First-principles data

r²SCAN+U gives PtNiO₃ (C2/m) (remark: without scattering by spins) a κL along a at 300 K (BTE, r2SCAN+U) of 12.83 W m-1 K-1, a r2SCAN+U phonon thermal conductivity in the b direction at 300 K from the Boltzmann transport equation of 15.59 W m-1 K-1, a phonon thermal conductivity in the c direction at 300 K from the BTE with r2SCAN+U force constants of 6.98 W m-1 K-1, a largest principal value of the r2SCAN+U BTE lattice thermal conductivity tensor at 300 K of 15.59 W m-1 K-1 and an average lattice thermal conductivity of the isotopically pure crystal at 300 K (BTE, r2SCAN+U) of 11.45 W m-1 K-1.
full matrix elements in PBEsol, on HSE06's bands gives TlYS2 (R-3m) (carriers: holes) a μh from full matrix elements of 78 cm² V⁻¹ s⁻¹.
G₀W₀@r²SCAN (with r²SCAN's spin-orbit coupling added) gives AcBr₃ (actinium bromide) (R3̄c) a computed smallest direct gap from G0W0 with spin-orbit coupling of 7.19 eV and a computed direct QP gap minus fundamental QP gap (G_0W_0, SOC included) of 0.15 eV.
DFT (r2SCAN) predicts that CoLaGe (P4/nmm) has a cell volume per atom of 21.2 Å3/atom. As measured, it has a volume of 20.60 Å³/atom (diffraction).
DFT (r2SCAN) predicts that ordered CdMn₂Se₀.₇₅S₂.₂₅ (P4̄m2) has an E_form of -0.99 eV/atom.
Boltzmann equation in r²SCAN gives Mg₃Pb₂Ca₂Tl₂Ge₄S₁₆ (I4̄2d) a proportion of the phonon thermal conductivity due to interband tunnelling at 300 K in r2SCAN of 49 %, a ratio of largest to smallest principal lattice thermal conductivity at 300 K from the phonon Boltzmann equation at the r²SCAN level of 1.08, a lattice thermal conductivity along the least conductive direction at 300 K (BTE, r2SCAN) of 0.55 W m-1 K-1, a r2SCAN average phonon linewidth-to-frequency ratio at 300 K of 4.1 % and an orientation-averaged phonon thermal conductivity at 300 K from r²SCAN Boltzmann transport calculations of 0.56 W m-1 K-1.
DFT (PBEsol) gives Ni₂₀Ti₃P₆ (Fm3̄m) a lowest plasma frequency ωp along any direction of 1.53 eV, a largest plasma energy ħω_p along any direction of 1.53 eV, a root-mean-square band velocity at EF of 1.13 10⁵ m/s, a ρλ of 26.9 10⁻¹⁶ Ω m², a ρ0λ along the optimal transport axis of 26.9 10⁻¹⁶ Ω m² and a highest ρλ among the transport axes of 26.9 10⁻¹⁶ Ω m².
r²SCAN+rVV10 predicts that HfBiSbO₄S (P2₁/c) (remark: or more) has a maximum eigenvalue of the hole effective-mass tensor of 50 m0.